Computed values

| crystal | space group | case | method | remark | result | measured |
|---|---|---|---|---|---|---|
| Ba1 Mo1 O6 P1 | P312 | - | DFT-r2SCAN | - | bulk modulus 118 GPa | - |
| cubic potassium hexabromoiridate | - | - | DFT-PBEsol | - | Poisson's ratio (Hill average) 0.360 | - |
| C7H5N3S6 | P-1 | - | rVV10 | - | volume 13.6 Å³ per atom | - |
| Ni2 P4 Pd2 Zr3 | Pm | - | DFT-HSE06 | - | theoretical band gap 0.00 eV | - |
| Fe2PtAlC | P4/mmm | - | DFT-PBEsol | without LO-TO splitting | top optical phonon 666 cm⁻¹ | - |
| Cu3 Pt1 | Pmm2 | - | DFT-HSE06 | doubtful: it includes the strain energy of another functional's geometry | energy of formation -0.15 eV per atom | Cu3 Pt1 (Pm-3m): formation enthalpy = -43.19 kJ/mol (powder, direct synthesis calorimetry) |
| Pb2Sc2O5 | C2/m | - | r2SCAN+rVV10 | - | theoretical smallest direct gap 2.754 eV | - |
| K2Ga2IBr5 | P1 | - | MN15-L | - | hole mass (harmonic mean over directions) 0.869 m_e | - |
| Mn2 Pb1 Se1 Te2 | P3m1 | - | DFT-HSE06 | not the ground state | net moment 1.67 μB per atom | - |
| Fe2 Pb3 Rh8 Sn1 Zn2 | I4/mmm | uniaxial [001] strain of +0.8% | HSE12s | doubtful: the run may have ended in a false, metastable or unconverged electronic or spin state | density of states within about 0.4 eV of the Fermi level 0.294 states/eV per atom; spin polarisation near the Fermi level -28.04 %; largest spin moment on one atom 3.812 μB | - |
| Cr4BC | P4/mbm | - | PET-OMat-S (machine-learned potential) | - | shear modulus (Hill average) 172.3 GPa; Young's modulus (Hill average) 430.9 GPa; elastic constant C11 543.0 GPa; elastic constant C12 158.6 GPa; elastic constant C13 176.5 GPa; elastic constant C33 485.8 GPa | - |
| W2VSnS8 | Imm2 | -0.75% biaxial strain in the (010) plane | BEEF-vdW | - | net moment 0.10 μB per atom | - |
| C1 Cr1 N2 W2 | I4/mmm | - | DFT-PBEsol | - | density of states within about 0.2 eV of the Fermi level 0.611 states/eV per atom; shear modulus (Hill average) 163.5 GPa; Young's modulus (Hill average) 426.0 GPa; elastic constant C11 658.5 GPa; elastic constant C12 236.9 GPa; elastic constant C13 232.7 GPa | - |
| CdHg4Te5 | I-4 | - | DFT (LDA) | - | volume 32.6 Å³ per atom | - |
| CdI2-type hafnium(IV) selenide | - | - | r2SCAN+rVV10 | - | volume 25.2 Å³ per atom | - |
| Cu7 Fe1 | I4/mmm | - | DFT-r2SCAN | - | density of states within about 0.2 eV of the Fermi level 0.359 states/eV per atom; spin polarisation near the Fermi level -30.82 %; largest spin moment on one atom 3.226 μB | - |
| Ga4Te2SeS | R3m | - | rVV10 | - | shear modulus (Hill average) 16.77 GPa; Young's modulus (Hill average) 42.31 GPa; elastic constant C11 76.22 GPa; elastic constant C12 21.18 GPa; elastic constant C13 14.09 GPa | - |
| Cu4Sc4Se7S | Imm2 | - | DFT-PBEsol | - | energy of formation -0.97 eV per atom | - |
| Pb5STe4 | R-3m | - | DFT-r2SCAN | - | median energy of the optical transitions 2.457 eV | - |
| Co2 Mg1 Pb1 | P4/mmm | - | DFT (LDA) | - | lowest optical phonon at the zone centre (negative if imaginary) 114.1 cm⁻¹ | - |
| Ag3 In1 | I4/mmm | [001] axis strained by +1.6%, remaining dimensions unchanged | mBEEF | - | density of states within about 0.2 eV of the Fermi level 0.290 states/eV per atom; mean Fermi velocity 12.86 10⁵ m/s; energy relative to the unstrained cell 1.404 meV/atom; uniaxial stress, positive in tension 1.536 GPa | - |
| C10H4P2S2 | P21/c | - | rVV10 | - | hole mass (harmonic mean over directions) 1.363 m_e | - |
| Pt1 Sn1 Zn1 | F-43m | - | DFT-PBEsol | - | volume 19.3 Å³ per atom | - |
| Rb4SiO4 | P-1 | - | GLLB-SC | - | theoretical band gap 6.75 eV | - |
| Tl2Cu2TiSe4 | C2/m | - | DFT-r2SCAN | - | density 7.369 g/cm³; mean distance to the nearest neighbour 2.618 Å; lattice constant a 14.23 Å; lattice constant b 3.817 Å; lattice constant c 7.881 Å; β of the conventional cell 108.7 ° | - |
| HfV2N | P4/nmm | - | HSE12s+SOC | - | density of states within about 0.2 eV of the Fermi level 0.610 states/eV per atom | - |
| Sr3RuO6 | C2/m | - | DFT (LDA) | doubtful: the smearing may have much effect on the result | net moment 0.17 μB per atom | - |
| InZr4SnN4 | Cm | - | PET-OMAD-S (machine-learned potential) | - | energy of formation -1.07 eV per atom | - |
| Au1 Sb2 U1 | P4/nmm | biaxially strained by +3% in the (001) plane | DFT-r2SCAN | - | density of states within about 0.4 eV of the Fermi level 0.815 states/eV per atom; largest spin moment on one atom 2.465 μB | - |
| Pd6 Rh1 W1 | P4/mmm | - | DFT-PBEsol | - | density 13.26 g/cm³; mean distance to the nearest neighbour 2.712 Å; lattice constant a 5.490 Å; lattice constant c 3.844 Å; mean distance from the W site to its 12 nearest neighbours 2.720 Å | - |
| Br3 Cl1 Ge1 Rb2 | Immm | - | DFT-r2SCAN | - | mean electron mass 0.18 electron masses | - |
| Ag2 Cd1 Se2 Si1 Te2 | Fmm2 | under biaxial strain of +2% in the (001) plane, other dimensions fixed | DFT-HSE06 | - | theoretical band gap 0.83 eV | - |